crystal & symmetry & case & functional & remark & result & measured \\
\hline
Ga$_{2}$ZnSiP$_{4}$ & I$\bar{4}$2m & - & GGA-PBEsol & - & E$_{form}$ -0.36 eV per atom & - \\
SnSi$_{5}$ & C2/m & - & HSE & - & E$_{form}$ 0.08 eV per atom & - \\
ordered Sc$_{0.5}$In$_{0.5}$WN$_{3}$ & Pm & -3% (100) biaxial strain, out-of-plane dimension fixed & HSEsol & - & theoretical electronic band gap 2.48 eV & - \\
LuMg$_{2}$Sr & P4/mmm & - & r²SCAN & - & E$_{form}$ -0.02 eV per atom & - \\
In$_{2}$Zn$_{5}$S$_{8}$ & I$\bar{4}$m2 & - & HSE & - & theoretical electronic band gap 2.66 eV & In2Zn5S8 (P3m1): band gap 2.88 eV (powder, diffuse reflectance) \\
Cu$_{2}$MgSbS$_{4}$ & I$\bar{4}$2m & - & HSE & - & N(E) within ~0.2 eV of E$_{F}$ 0.353 states/eV per atom & - \\
Sr2Sc3InO8 & Cm & - & r2SCAN+D3(BJ)-ATM & - & average electron effective mass 1.04 m_e & - \\
Ba$_{2}$CN$_{2}$BrI & Cm & at 3 GPa & GGA-PBEsol & - & static ε$_{r}$ 8.2 & - \\
MnFr$_{2}$I$_{5}$Cl & I4mm & - & PBEsol+U & - & highest spin magnetic moment among all atomic sites 4.054 μB & - \\
Hg$_{3}$S$_{2}$Se & Cmc2$_{1}$ & - & SevenNet-l3i5 (machine-learned potential) & - & average volume per atom 28.3 Å³ per atom & - \\
ordered PdSi$_{0.5}$Ge$_{0.5}$S$_{4}$ & P$\bar{1}$ & - & r2SCAN+rVV10 & doubtful: it includes the strain energy of another functional's geometry & E$_{form}$ -0.48 eV per atom & - \\
GaPtV & P$\bar{6}$2m & - & HSE & - & average volume per atom 15.2 Å³ per atom & - \\
ordered Ta$_{0.625}$Nb$_{0.375}$ & P4/mmm & - & GGA-PBEsol & - & E$_{form}$ 0.00 eV per atom & - \\
SnAu$_{2}$Sb & R$\bar{3}$m & - & r²SCAN & - & a 4.081 Å; c-axis length 19.20 Å; density 11.41 g/cm³; nearest-neighbor distance averaged over all atoms 2.848 Å; shortest Sb–neighbor distance in the first coordination shell 2.849 Å; distance from Sb to its farthest first-shell neighbor 2.849 Å & - \\
Ga$_{2}$InBP$_{4}$ & R3m & under biaxial strain of -0.5% in the (0001) plane & GFN1-xTB (tight binding) & - & lowest Γ-point phonon frequency excluding acoustic modes (imaginary reported as negative) 42.88 cm-1 & - \\
AlIn$_{4}$AgSe$_{8}$ & P$\bar{4}$2m & - & r2SCAN+SOC & - & average volume per atom 28.5 Å³ per atom & - \\